Formula; Symmetry; System; Theory; Cell volume per atom [Å³ per atom]; measured
rock-salt CdS; Fm-3m; -; DFT-r2SCAN; 20.4; CdS (F-43m): volume 24.81 Å³/atom (diffraction)
LiBaSb; P6_3/mmc; -; PET-OMAD-S (machine-learned potential); 30.8; volume 31.22 Å³/atom (293 K, diffraction)
C15 HfZn2; -; +0.8% biaxial strain parallel to (001); DFT-PBEsol; 15.9; unstrained HfZn2 (Fd-3m): volume 16.34 Å³/atom (diffraction)
8H-SiC; P63mc; started as P63mc (form 2); GFN1-xTB (tight binding); 11.3; volume 10.34 Å³/atom (8-layer polytype, diffraction)